Calculated properties

formula, space group, case, theory, remark, result, experiment
CdAs, Pbca, "(010) surface, 11.7 Å film", GGA-PBEsol, -, specific surface energy 0.54 J/m2, -
trigonal Ag₂CuIn, "P3m1, No. 156", "(112̄0) facet, 7.4-Å-thick slab", PET-OMAD-S (machine-learned potential), -, specific surface energy 0.71 J/m2, -
cubic WIr₂, "Fd3̄m, No. 227", -, r²SCAN, -, density of states N(E) averaged over approximately EF ± 0.4 eV 1.098 states/eV per atom, -
CaCd2As2, P-3m1, "(11-20) surface, 4.5 Å film", HSE06@PBE, -, calculated E_gap 1.58 eV, -
Cd12S9TeSe2, P31m, -, LAK, -, directionally averaged hole effective mass (harmonic mean) 0.431 m_0, -
CdTe, -, "(110) facet, 4.6-Å-thick slab", HSE06@PBE, -, E_vac − E_CBM 3.10 eV, CdTe (F-43m): electron affinity 4.28 eV
orthorhombic MgZnSiO₄, "Imma, No. 74", -, HSEsol, -, calculated maximum gap around the Fermi energy 4.646 eV; calculated HOMO-LUMO energy gap ΔEHL 4.646 eV, -
cubic Ge₃N₄, "I4̄3d, No. 220", "Fᵢ (q = 0) defect, calculated in a cell of 28 atoms", HSE, -, calculated maximum gap around the Fermi energy 2.608 eV; calculated HOMO-LUMO energy gap ΔEHL 0.000 eV; net magnetic moment of the simulation cell (spin only) 1 μ_B; max. atomic spin moment ms 0.116 μ_B, -
monoclinic LiGaSeS, "Cm, No. 8", -, GGA-PBE, -, ΔHf -0.86 eV per atom, -
Al2Cu, P-3m1, "(0001) surface, 6.2 Å film", LDA, doubtful: it includes the strain energy of another functional's geometry, specific surface energy 1.41 J/m2, -
Ru, -, "(112̄0) facet, 6.8-Å-thick slab", GGA-PBE, -, E_vac − EF 4.49 eV, Ru (P63/mmc): work function 4.8 eV (approximate)
tetragonal NbC, "I4/mmm, No. 139", at a (001) biaxial strain of +1.6%, GGA-PBEsol, -, a 3.196 angstrom; c-axis lattice parameter 4.420 angstrom, -
BiSb₃Se₂Te₄, -, "V(Se) (q = 0) defect (next to 2 Bi and 4 Sb) in a sheet, calculated in a cell of 20 atoms", r²SCAN, -, ionization potential 4.46 eV, -
orthorhombic NaCuSe, "Cmme, No. 67", "Ni(Cu) defect, +0.8% (110) epitaxial strain, dopant fraction 1/8", GGA-PBE, -, a 5.732 angstrom; b 5.853 angstrom; c-axis lattice parameter 6.953 angstrom; avg. dopant–NN distance (12 neighbors) 2.841 angstrom; atomic volume change ΔΩ/Ω0 -0.394 %, -
monoclinic Fe₂CoNiB₂, "Cm, No. 8", -, GGA-PBEsol, -, average volume per atom 8.6 Å3/atom, -
rhombohedral YSc₄N₅, "R3̄m, No. 166", "V(N) (q = 0) defect (site 3 of 3), calculated in a cell of 30 atoms", vdW-DF2, -, calculated maximum gap around the Fermi energy 0.639 eV; calculated HOMO-LUMO energy gap ΔEHL 0.000 eV, -
rhombohedral MgSiO₃, "R32, No. 155", -, MACE-MPA-0 (machine-learned potential), -, elastic constant C44 117.6 GPa; largest normal-mode wavenumber at the simulation cell's Brillouin-zone center 809.8 1/cm; ν (Hill average) 0.260; longitudinal sound speed in the polycrystalline material 9.836 km/s; polycrystalline transverse sound velocity 5.599 km/s; Debye temperature from elastic constants 893.2 K, "MgSiO3 (Pnma): transverse speed of sound 6.49 km/s (polycrystal, Brillouin scattering); MgSiO3 (enstatite, Pbca): Poisson's ratio 0.22, Debye temperature 734 K (298 K, from elastic constants); MgSiO3 (perovskite, Pnma): longitudinal speed of sound 10.94 km/s (298 K, isotropic average)"
orthorhombic In₃AlP₄, "Amm2, No. 38", -, GGA-PBE, -, directionally averaged hole effective mass (harmonic mean) 0.205 m_0, -
trigonal Ga₂AlSbAs₂, "P3m1, No. 156", "(112̄0) facet, 8.3-Å-thick slab", GGA-PBEsol, -, calculated E_gap 0.78 eV, -
monoclinic Bi₄Se₄IBr₃, "Pm, No. 6", -, GGA-PBEsol, -, ΔHf -0.59 eV per atom, -
trigonal HfZrTiN₃, "P3m1, No. 156", "C(N) defect (next to 3 Hf and 3 Zr), 1 of 12 replaced", LDA, doubtful: it includes the strain energy of another functional's geometry, substitution energy E_sub 2.29 eV, -
rhombohedral GaBPAs, "R3m, No. 160", "Pᵢ (q = 0) defect, relative to the pure elements, supercell of 28 atoms", GGA-PBEsol, -, ΔEf 1.14 eV, -
Suzuki-type Li6MgCl8, Fm-3m, -, PBE+D3, -, calculated maximum gap around the Fermi energy 6.189 eV; calculated HOMO-LUMO energy gap ΔEHL 6.189 eV, -
tetragonal NaZnSb, "P4/nmm, No. 129", -, r²SCAN, -, density of states N(E) averaged over approximately EF ± 0.2 eV 0.084 states/eV per atom, -
tetragonal Ni₅Zn₂Al₃, "P4/mmm, No. 123", "Fe(Ni) defect (next to 8 Zn), Fe doping level: 10%", LDA, -, density of states N(E) averaged over approximately EF ± 0.4 eV 0.551 states/eV per atom; spin polarization near the Fermi level -14.46 %; net magnetic moment of the simulation cell (spin only) 1.767 μ_B; max. atomic spin moment ms 2.124 μ_B, -
cubic LiAg₂Ga, "Fm3̄m, No. 225", "Pd(Ag) defect, 1 of 16 replaced", vdW-DF-C09, -, density of states N(E) averaged over approximately EF ± 0.4 eV 0.269 states/eV per atom, -
AlInAsSb, Pmm2, -, GGA-PBE, -, average volume per atom 29.9 Å3/atom, -
AgAuCu2Al8, C222, -, GGA-PBEsol, -, density of states N(E) averaged over approximately EF ± 0.4 eV 0.335 states/eV per atom, -
α-Al2O3, R-3c, "V substituting for Al, 1 in 16", r²SCAN, -, net magnetic moment of the simulation cell (spin only) 2 μ_B; max. atomic spin moment ms 1.838 μ_B, -
rhombohedral Ga₂In₃As₅, "R3m, No. 160", "(112̄0) facet, 4.2-Å-thick slab", GGA-PBEsol, -, calculated min. direct gap 1.704 eV, -
SrPdPtAs2, Cmme, "Co substituting for Pt, 1 in 6", SevenNet-l3i5 (machine-learned potential), -, substitution energy E_sub 0.51 eV, -
rhombohedral CuCNSe, "R3m, No. 160", "P(Se) defect, 1 of 8 replaced", GGA-PBEsol, -, a 3.953 angstrom; c-axis lattice parameter 16.70 angstrom; ⟨dNN⟩ at the dopant site 1.733 angstrom; atomic volume change ΔΩ/Ω0 -2.034 %, -